First-principles data

According to r2SCAN, Ta$_{2}$CrFeRu$_{2}$ in #12 (+1.5% uniaxial strain along [100]) (remark: doubtful) has a length of lattice vector a of 8.551 Å, a unit-cell edge length b of 5.159 Å, a unit-cell parameter c of 4.843 Å, a D$_{calc}$ of 12.71 g cm⁻³, a mean distance to the closest neighbouring atom of 2.592 Å and a shortest Ta nearest-neighbour distance of 2.865 Å.

At the r2SCAN level, In$_{3}$NAs$_{2}$ in #156 shows a length of lattice vector a of 4.053 Å, a unit-cell parameter c of 20.15 Å, a D$_{calc}$ of 5.888 g cm⁻³, a mean distance to the closest neighbouring atom of 2.406 Å, a shortest In nearest-neighbour distance of 2.161 Å and a longest center-to-vertex distance in the In coordination polyhedron of 2.648 Å.

At the r2SCAN level, LuNb$_{2}$Al$_{4}$ in #139 (+3% biaxial strain in the (001) plane) shows a length of lattice vector a of 7.031 Å, a unit-cell parameter c of 5.336 Å, a D$_{calc}$ of 5.902 g cm⁻³, a mean distance to the closest neighbouring atom of 2.753 Å, a shortest Lu nearest-neighbour distance of 3.047 Å and a longest center-to-vertex distance in the Lu coordination polyhedron of 3.760 Å.

At the r2SCAN level, NbAu$_{2}$ in #191 (+1% biaxial strain in the (0001) plane) shows a length of lattice vector a of 4.708 Å, a unit-cell parameter c of 2.735 Å, a D$_{calc}$ of 15.40 g cm⁻³, a mean distance to the closest neighbouring atom of 2.724 Å, a shortest Nb nearest-neighbour distance of 2.735 Å and a longest center-to-vertex distance in the Nb coordination polyhedron of 3.043 Å. Experimentally, unstrained NbAu2 (P6/mmm) has a = 4.63, c = 2.73 Å (diffraction).

At the PBEsol level, NbIrCo2 in Amm2 shows a length of lattice vector a of 4.204 Å, a unit-cell edge length b of 5.312 Å, a unit-cell parameter c of 9.127 Å, a D$_{calc}$ of 13.13 g cm⁻³ and a mean distance to the closest neighbouring atom of 2.545 Å.

According to r2SCAN, La2NP in P4/nmm (at 2 GPa) has a length of lattice vector a of 4.592 Å, a unit-cell parameter c of 8.957 Å, a D$_{calc}$ of 5.677 g cm⁻³ and a mean distance to the closest neighbouring atom of 2.516 Å.

According to PBEsol, FeCo$_{4}$In$_{5}$ in #123 (+1.6% uniaxial strain along [110]) has a length of lattice vector a of 3.084 Å, a unit-cell parameter c of 15.59 Å, a D$_{calc}$ of 9.692 g cm⁻³, a mean distance to the closest neighbouring atom of 2.661 Å, a shortest Fe nearest-neighbour distance of 2.726 Å and a longest center-to-vertex distance in the Fe coordination polyhedron of 3.199 Å.

According to PBEsol, PbSrTi$_{2}$O$_{6}$ in #121 (at 4 GPa) has a length of lattice vector a of 5.477 Å, a unit-cell parameter c of 7.794 Å, a D$_{calc}$ of 6.911 g cm⁻³, a mean distance to the closest neighbouring atom of 2.082 Å and a ⟨d$_{NN}$⟩ (Pb site, 12-fold coordination) of 2.746 Å.

At the r2SCAN level, Ti$_{3}$Pd$_{5}$ in #123 (at 5 GPa) shows a length of lattice vector a of 3.245 Å, a unit-cell parameter c of 11.36 Å, a D$_{calc}$ of 9.382 g cm⁻³, a mean distance to the closest neighbouring atom of 2.639 Å, a shortest Ti nearest-neighbour distance of 2.589 Å and a longest center-to-vertex distance in the Ti coordination polyhedron of 3.245 Å. Measurements on Ti3Pd5 (tetragonal tP8, P4/mmm) at ambient pressure find a = 3.263, c = 11.436 Å.

According to PBEsol, GaSeS in #1 has a length of lattice vector a of 3.750 Å, a unit-cell edge length b of 5.753 Å, a unit-cell parameter c of 6.844 Å, a D$_{calc}$ of 4.386 g cm⁻³ and a mean distance to the closest neighbouring atom of 2.305 Å.

According to r2SCAN, GeSi$_{13}$ in #8 (at 1.5 GPa) has a length of lattice vector a of 16.72 Å, a unit-cell edge length b of 3.839 Å, a unit-cell parameter c of 9.397 Å, a D$_{calc}$ of 2.599 g cm⁻³, a mean distance to the closest neighbouring atom of 2.345 Å and a shortest Si nearest-neighbour distance of 2.338 Å.

According to r2SCAN, BaZrN2 in I-42d has a length of lattice vector a of 6.006 Å, a unit-cell parameter c of 8.622 Å, a D$_{calc}$ of 5.480 g cm⁻³ and a mean distance to the closest neighbouring atom of 2.250 Å.

At the r2SCAN level, TiRuAl in #38 (+1.5% uniaxial strain along [001]) shows a length of lattice vector a of 7.958 Å, a unit-cell edge length b of 5.199 Å, a unit-cell parameter c of 8.950 Å, a D$_{calc}$ of 6.311 g cm⁻³, a mean distance to the closest neighbouring atom of 2.580 Å and a shortest Ti nearest-neighbour distance of 2.673 Å.

At the r2SCAN level, In8As3Sb5 in C222 (-1.6% uniaxial strain along [100]) shows a length of lattice vector a of 3.164 Å, a unit-cell edge length b of 8.032 Å, a unit-cell parameter c of 32.25 Å, a D$_{calc}$ of 7.101 g cm⁻³, a mean distance to the closest neighbouring atom of 2.929 Å and a shortest As nearest-neighbour distance of 2.813 Å.

According to HSE06+D3, Zr$_{2}$TiSn$_{2}$Se$_{10}$ in #156 has a length of lattice vector a of 3.750 Å, a unit-cell parameter c of 31.46 Å, a D$_{calc}$ of 5.449 g cm⁻³, a mean distance to the closest neighbouring atom of 2.662 Å, a shortest Ti nearest-neighbour distance of 2.590 Å and a longest center-to-vertex distance in the Ti coordination polyhedron of 2.591 Å.

At the r²SCAN+D3(BJ) level, BiSb$_{3}$Te$_{3}$ in #166 shows a length of lattice vector a of 4.335 Å, a unit-cell parameter c of 84.77 Å, a D$_{calc}$ of 6.913 g cm⁻³ and a mean distance to the closest neighbouring atom of 3.017 Å.

At the HSE06 level, Pb$_{3}$SnSeTe$_{2}$S in #25 (+1.6% biaxial strain in the (001) plane) shows a length of lattice vector a of 4.471 Å, a unit-cell edge length b of 6.417 Å, a unit-cell parameter c of 8.771 Å, a D$_{calc}$ of 7.302 g cm⁻³, a mean distance to the closest neighbouring atom of 3.056 Å and a shortest Se nearest-neighbour distance of 2.955 Å.

According to HSE06+D3, C6H10O6 in C2 has a length of lattice vector a of 14.78 Å, a unit-cell edge length b of 4.201 Å, a unit-cell parameter c of 6.999 Å, a D$_{calc}$ of 1.537 g cm⁻³, a mean distance to the closest neighbouring atom of 1.130 Å and an angle β between the conventional lattice vectors a and c of 117.6 deg.

According to r2SCAN, RhPd$_{8}$ in #139 (+1.5% biaxial strain in the (001) plane) has a length of lattice vector a of 8.402 Å, a unit-cell parameter c of 3.812 Å, a D$_{calc}$ of 11.78 g cm⁻³, a mean distance to the closest neighbouring atom of 2.739 Å, a shortest Pd nearest-neighbour distance of 2.736 Å and a longest center-to-vertex distance in the Pd coordination polyhedron of 2.827 Å.

At the r2SCAN level, In2Al2SeS3 in Cm (Cm order with 60% unlike pairs) shows a length of lattice vector a of 10.79 Å, a unit-cell edge length b of 5.842 Å, a unit-cell parameter c of 6.660 Å, a D$_{calc}$ of 3.631 g cm⁻³ and a mean distance to the closest neighbouring atom of 2.382 Å.

According to r2SCAN, ThCuPO in #129 (-1% biaxial strain in the (110) plane) has a length of lattice vector a of 3.890 Å, a unit-cell parameter c of 8.223 Å, a D$_{calc}$ of 9.146 g cm⁻³, a mean distance to the closest neighbouring atom of 2.384 Å, a shortest P nearest-neighbour distance of 2.386 Å and a longest center-to-vertex distance in the P coordination polyhedron of 2.386 Å. Measurements on unstrained ThCuPO (P4/nmm) find a = 3.894 Å.

At the r2SCAN level, Mg4Hg2STe5 in P3m1 shows a length of lattice vector a of 4.173 Å, a unit-cell parameter c of 20.59 Å, a D$_{calc}$ of 6.247 g cm⁻³, a mean distance to the closest neighbouring atom of 2.908 Å, a shortest Te nearest-neighbour distance of 2.940 Å and a longest center-to-vertex distance in the Te coordination polyhedron of 3.083 Å.

According to r2SCAN, BaCaSnBiO$_{6}$ in #216 (at 3 GPa) has a length of lattice vector a of 8.375 Å, a D$_{calc}$ of 6.798 g cm⁻³, a mean distance to the closest neighbouring atom of 2.231 Å, a shortest Ba nearest-neighbour distance of 2.962 Å, a longest center-to-vertex distance in the Ba coordination polyhedron of 2.962 Å and a relative volume variation of -2.030 %.

According to r2SCAN, NiAgPd$_{2}$In$_{2}$ in #156 (+2% biaxial strain in the (11-20) plane) has a length of lattice vector a of 4.539 Å, a unit-cell parameter c of 5.679 Å, a D$_{calc}$ of 10.18 g cm⁻³, a mean distance to the closest neighbouring atom of 2.692 Å, a shortest Ag nearest-neighbour distance of 2.766 Å and a longest center-to-vertex distance in the Ag coordination polyhedron of 3.234 Å.

At the r2SCAN level, Cu$_{2}$CdSnSeTe$_{3}$ in #8 (-3% uniaxial strain along [100]) shows a length of lattice vector a of 8.439 Å, a unit-cell edge length b of 8.714 Å, a unit-cell parameter c of 7.468 Å, a D$_{calc}$ of 5.986 g cm⁻³, a mean distance to the closest neighbouring atom of 2.535 Å and a shortest Te nearest-neighbour distance of 2.563 Å.

At the PBEsol level, zinc hexafluorostannate (ZnSnF$_{6}$) in #148 shows a length of lattice vector a of 5.188 Å, a unit-cell parameter c of 13.95 Å, a D$_{calc}$ of 4.568 g cm⁻³ and a mean distance to the closest neighbouring atom of 1.993 Å. Experimentally, it has a = 5.216, c = 13.801 Å (powder).

At the r2SCAN level, NbMoCo in Cm shows a length of lattice vector a of 8.075 Å, a unit-cell edge length b of 7.516 Å, a unit-cell parameter c of 6.150 Å, a D$_{calc}$ of 9.352 g cm⁻³, a mean distance to the closest neighbouring atom of 2.541 Å and an angle β between the conventional lattice vectors a and c of 109.4 deg.

According to r2SCAN, TiV4Mo in F-43m has a length of lattice vector a of 7.009 Å, a D$_{calc}$ of 6.704 g cm⁻³ and a mean distance to the closest neighbouring atom of 2.617 Å.

According to HSE06, ordered Zr$_{0.5}$Ti$_{0.5}$PtSi in #115 has a length of lattice vector a of 4.220 Å, a unit-cell parameter c of 5.965 Å, a D$_{calc}$ of 9.150 g cm⁻³ and a mean distance to the closest neighbouring atom of 2.570 Å.

According to r²SCAN+D3(BJ), In3Te4 in R-3m (-1.5% uniaxial strain along [0001]) has a length of lattice vector a of 4.282 Å, a unit-cell parameter c of 40.63 Å, a D$_{calc}$ of 6.601 g cm⁻³, a mean distance to the closest neighbouring atom of 2.933 Å, a shortest In nearest-neighbour distance of 2.865 Å and a longest center-to-vertex distance in the In coordination polyhedron of 3.204 Å. As measured, unstrained In3Te4 (hR7, R-3m) has a = 4.27, c = 40.9 Å.

According to r2SCAN, Ta2W3Mo2 in R-3m (+1% biaxial strain in the (0001) plane) has a length of lattice vector a of 4.552 Å, a unit-cell parameter c of 19.26 Å, a D$_{calc}$ of 15.93 g cm⁻³, a mean distance to the closest neighbouring atom of 2.724 Å, a shortest Ta nearest-neighbour distance of 2.721 Å and a longest center-to-vertex distance in the Ta coordination polyhedron of 3.206 Å.

At the r2SCAN level, Sr2CuPd3P4 in P-4m2 (-3% biaxial strain in the (001) plane) shows a length of lattice vector a of 4.154 Å, a unit-cell parameter c of 10.12 Å, a D$_{calc}$ of 6.488 g cm⁻³, a mean distance to the closest neighbouring atom of 2.588 Å, a shortest P nearest-neighbour distance of 2.412 Å and a longest center-to-vertex distance in the P coordination polyhedron of 2.485 Å.